DFT results

crystal & symmetry & system & theory & remark & result & experiment \\
\hline
Zr6CrSb2 & #189 & uniaxial [1-100] strain of -1% & DFT-r2SCAN & - & density of states N(E) averaged over approximately EF ± 0.2 eV 0.833 states/eV per atom; E(ε) − E(0) 0.445 meV atom⁻¹; stress along the uniaxial loading direction (positive for tension) -0.760 GPa & - \\
Ta2GaSi & P63/mmc & - & optB88-vdW & - & density of states N(E) averaged over approximately EF ± 0.2 eV 0.578 states/eV per atom & - \\
FeNi4Cu2 & C2/m & - & DFT (LDA) & - & density of states N(E) averaged over approximately EF ± 0.2 eV 1.012 states/eV per atom; electron spin polarization in an energy window around EF -58.73 %; highest spin magnetic moment among all atomic sites 2.552 Bohr magnetons & - \\
CePd2In & #225 & - & optPBE-vdW & - & density of states N(E) averaged over approximately EF ± 0.2 eV 1.927 states/eV per atom; mean Fermi velocity ⟨vF⟩ 1.902 10⁵ m/s; electron spin polarization in an energy window around EF 55.89 %; highest spin magnetic moment among all atomic sites 0.620 Bohr magnetons & CePd2In (P63/mmc): ordered moment 0.11 μB (for Ce, In NMR and NQR in the antiferromagnetic state) \\
BaCo2Ge & #194 & 3 GPa & TM & - & density of states N(E) averaged over approximately EF ± 0.2 eV 1.013 states/eV per atom; electron spin polarization in an energy window around EF -33.43 %; highest spin magnetic moment among all atomic sites 1.348 Bohr magnetons & - \\
HfWCSi & #160 & - & DFT (LDA) & doubtful: the average over energy may be far from the value at the Fermi level itself, and can even change the other way & density of states N(E) averaged over approximately EF ± 0.2 eV 0.311 states/eV per atom & - \\
ZrCo5 & F-43m & - & DFT-r2SCAN & - & density of states N(E) averaged over approximately EF ± 0.2 eV 1.108 states/eV per atom; electron spin polarization in an energy window around EF -62.32 %; VRH shear modulus G 59.49 GPa; isotropic Young's modulus in the Voigt–Reuss–Hill (VRH) scheme 160.5 GPa; elastic constant C11 217.8 GPa; elastic constant C12 156.1 GPa & - \\
Ca2AgPd3Al4 & P-4m2 & - & revTPSS & - & density of states N(E) averaged over approximately EF ± 0.2 eV 0.553 states/eV per atom & - \\
YScAu2Si2 & #156 & - & DFT-HSE06 & doubtful: the average over energy may be far from the value at the Fermi level itself, and can even change the other way & density of states N(E) averaged over approximately EF ± 0.2 eV 0.351 states/eV per atom & - \\
Ag2Te3 & #43 & strained +1.8% in shear between [001] and [100] & DFT-PBEsol & - & density of states N(E) averaged over approximately EF ± 0.2 eV 0.121 states/eV per atom; E(ε) − E(0) 0.488 meV atom⁻¹; τ_shear 0.301 GPa & - \\
Ca2Co2O5 & #123 & - & OFR2 & not the ground state; doubtful & density of states N(E) averaged over approximately EF ± 0.2 eV 0.887 states/eV per atom; electron spin polarization in an energy window around EF -72.48 %; highest spin magnetic moment among all atomic sites 1.174 Bohr magnetons & - \\
MoReIrGe & F-43m & - & DFT-PBEsol & - & density of states N(E) averaged over approximately EF ± 0.2 eV 1.043 states/eV per atom; mean Fermi velocity ⟨vF⟩ 2.824 10⁵ m/s & - \\